* ordered HfS₁.₆Se₀.₄ (C2/m), two-dimensional crystal, 1L: HSE06+D3(BJ) calculated band gap 1.85 eV; vs observed: bulk HfS1.6Se0.4 (alloy, P-3m1): band gap = 1.73 eV (300 K, optical absorption edge)
* ordered Hf₀.₅Ti₀.₅C, slab model of the (100) surface, film thickness ~10 Å, {110}-oriented with respect to the parent cubic axes: hybrid DFT (HSE06) calculated band gap 0.00 eV
* gallium arsenide(100) surface (P4₂/mnm), 13.8 Å thick film: HSEsol calculated band gap 1.59 eV; vs observed: bulk GaAs (zincblende, F-43m): band gap = 1.42 eV (300 K, spectroscopic ellipsometry)
* Hf4V4SiGe3 (Amm2): SOGGA calculated band gap 0.00 eV
* InPd₂Zr(110) surface (Fm3̄m), 9.2 Å thick film: hybrid DFT (HSE06) calculated band gap 0.00 eV; vs observed: bulk InPd2Zr (Heusler, Fm-3m): band gap = 0 eV (a metal, no gap)
* dicobalt nitride(112̄0) surface (P3̄1m), 4.6 Å thick film: DFT-PBEsol calculated band gap 0.00 eV
* ordered MnCoSi₀.₅Ge₀.₅(112̄0) surface (P6̄m2), 4.0 Å thick film: DFT (LDA) calculated band gap 0.00 eV
* Ga₂Ni₈Sb, slab model of the (001) surface, approximately 11 Å thick, indexed in the ordered unit cell, with Ru on the outermost Ni sites: DFT (r2SCAN) calculated band gap 0.00 eV
* dithallium tritelluride(010) surface (C2/c), 12.9 Å thick film: hybrid DFT (HSE06) calculated band gap 1.21 eV; vs observed: bulk Tl2Te3 (C2/c): band gap = 0.7 eV (single crystal, conductivity and Hall effect)
* SnIr₂U₂(100) surface (P4/mbm), 3.8 Å thick film: DFT (r2SCAN) calculated band gap 0.00 eV
* Mo₃V(010) surface (Immm), 10.9 Å thick film: N12 calculated band gap 0.00 eV
* Au₅Ti₃(110) surface (P4/mmm), 12.0 Å thick film: hybrid DFT (HSE06) calculated band gap 0.00 eV
* Sr2Mg2Ag3AuZn2 (C2): optB88-vdW calculated band gap 0.00 eV
* SnGaAu₃(010) surface (P2₁/m), 6.3 Å thick film: hybrid DFT (HSE06) calculated band gap 0.00 eV
* RaSb₂O₆(101̄1) surface (P3̄1m), 11.0 Å thick film: r2SCAN+D4 calculated band gap 3.00 eV
* PdV₄(010) surface (Fmmm), 8.5 Å thick film: vdW-DF calculated band gap 0.00 eV
* ordered In₀.₂₅Ga₀.₇₅Se₀.₇₅S₀.₂₅ (Pm): HSE06+D3 calculated band gap 1.79 eV
* In₂ZnSc, slab model of the (001) surface, ~7 Å thick ({0001} of the parent hexagonal lattice): hybrid DFT (HSE06) calculated band gap 0.00 eV
* VCoO₄(100) surface (C2/m), 16.6 Å thick film: BEEF-vdW calculated band gap 0.34 eV
* gallium tantalate(001) surface (C2/m), 6.4 Å thick film: hybrid DFT (HSE06) calculated band gap 5.49 eV; vs observed: bulk GaTaO4 (P2/c): band gap = 4.61 eV (powder, diffuse reflectance)
* Al₄Ag₃CuO₈ (R3̄m): hybrid DFT (HSE06) calculated band gap 2.84 eV
* Zr8Pt2In3Ga3 (I4/mmm): DFT (r2SCAN) calculated band gap 0.00 eV
* Mo₂WTa (Immm): r2SCAN+SOC calculated band gap 0.00 eV
* β-TaNO(110) surface, 3.5 Å thick film: hybrid DFT (HSE06) calculated band gap 2.85 eV; vs observed: bulk TaNO (P21/c): band gap = 2.5 eV
* Pd₇Ti(100) surface (I4/mmm), 7.7 Å thick film: DFT-PBEsol calculated band gap 0.00 eV
* KCsS(100) surface (P4/nmm), 7.6 Å thick film: hybrid DFT (HSE06) calculated band gap 2.20 eV
* CaMgSe2 (Amm2): BLYP calculated band gap 2.25 eV
* Ag₈Sb (I4/mmm): hybrid DFT (HSE06) calculated band gap 0.00 eV
* TaZr₃Se₈ (C2/m), two-dimensional crystal, 2-layer: r2SCAN+D3(BJ) calculated band gap 0.00 eV
* ordered Hf₀.₅Ti₀.₅VO₄(100) surface (Cmmm), 9.7 Å thick film: r2SCAN+rVV10 calculated band gap 0.00 eV
* NiHf₄Ge₄(110) surface (C2/m), 13.8 Å thick film: hybrid DFT (HSE06) calculated band gap 0.00 eV
* Pt₅Ir₄(100) surface (I4/mmm), 16.5 Å thick film: hybrid DFT (HSE06) calculated band gap 0.00 eV